First-principles data

According to r2SCAN, Ca2InGaAs2 [P4mm] (at 3 GPa) has a lowest zone-center optical phonon frequency (negative if imaginary) of 53.06 cm-1.
At the HSE06 level, CsLiCdF6 [No. 149] shows a DOS within ~0.2 eV of EF of 0.849 states/eV per atom.
At the WC level, SrMg3SnN4 [No. 8] (remark: doubtful) shows a hole effective mass (harmonic mean over directions) of 1.120 m₀.
At the PBEsol level, zirconium germanate [No. 141] (-1% biaxial strain in the (001) plane) (remark: without LO-TO splitting) shows a maximum zone-center phonon frequency (no LO-TO splitting) of 898 cm-1. When unstrained ZrGeO4 (I41/a) is measured, the highest zone-centre phonon is 802 cm⁻¹ (powder, Raman spectroscopy).
According to PBEsol, In2ZnZrN4 [No. 6] (remark: doubtful) has a mean clamped-ion dielectric constant of 7.719 and a direction-averaged n(0) of 2.778.
According to PBEsol+D3, K2PbSe2O8 [No. 166] (-2.4% biaxial strain in the (11-20) plane, other dimensions held) has a strain energy per atom of 6.056 meV per atom and an average in-plane stress (σxx + σyy)/2 (tensile > 0) of -2.996 GPa.
According to MACE-MPA-0 (machine-learned potential), Au2SrSnCl6 [R-3] (remark: doubtful: it relaxed to a cell whose proportions differ from the given one's by over 8%) has a volume per atom of 31.3 Å³ per atom.
According to HSE06, AgAl3As2Se2 [No. 115] has a calculated direct band gap of 2.093 eV.
At the CHGNet 0.3.0 (machine-learned potential) level, aluminum tetraoxycarbide [No. 36] (+2.25% uniaxial strain along [001]) (remark: without LO-TO splitting) shows a maximum zone-center phonon frequency (no LO-TO splitting) of 804 cm-1.
According to MN12-L, ScGeS [No. 129] has a DOS within ~0.2 eV of EF of 0.310 states/eV per atom.
According to HISS, Sc2TaAsO8 [Cmmm] has a lowest zone-center optical phonon frequency (negative if imaginary) of -26.92 cm-1.
At the PBEsol level, RbCrS2 [No. 160] (+1% biaxial strain in the (10-10) plane) shows a calculated energy gap of 1.02 eV.
At the HSE06 level, AgLiSn2Br6 [R3] (on the lattice of NaLiSn2Br6) shows a calculated energy gap of 3.68 eV.
At the PET-OMat-S (machine-learned potential) level, Sr3Cr2O6 [No. 139] shows a bulk modulus B0 of 113 GPa.
According to HISS, Ga4NP2Sb [P3m1] (-1% uniaxial strain along [1-100]) has a DOS within ~0.2 eV of EF of 0.061 states/eV per atom, a strain energy per atom of 0.259 meV per atom and a uniaxial stress (tension positive) of -0.822 GPa.
According to r2SCAN, M'-yttrium tantalate (-1% biaxial strain in the (010) plane) has an εs of 15.4.
According to PBEsol, ScInTe2 [P63/mmc] has a lowest zone-center optical phonon frequency (negative if imaginary) of 38.12 cm-1.
According to HSEsol, AlInGaBAs4 [No. 6] has a volume per atom of 21.1 Å³ per atom.
According to MS2, ZrNiGe half-Heusler has a CBM effective mass of 0.67 m₀.
At the AM05+SOC level, CaRuPb2O6 [No. 148] shows a net magnetic moment μ of 0.13 μB per atom.
At the r2SCAN level, radium sulfide [No. 194] shows a mean clamped-ion dielectric constant of 4.420, a direction-averaged n(0) of 2.102 and a ne − no of 0.118.
At the PET-MAD-S 1.6 (machine-learned potential) level, Mg4SnSSe4 [No. 160] (remark: without LO-TO splitting) shows a maximum zone-center phonon frequency (no LO-TO splitting) of 333 cm-1.
At the HSE06 level, Rb2AuAs [No. 63] shows a CBM effective mass of 0.40 m₀.
According to r2SCAN, ordered Mg0.5Cd0.5PtIn [No. 115] (+2% biaxial strain in the (001) plane, other dimensions held) has a calculated energy gap of 0.00 eV.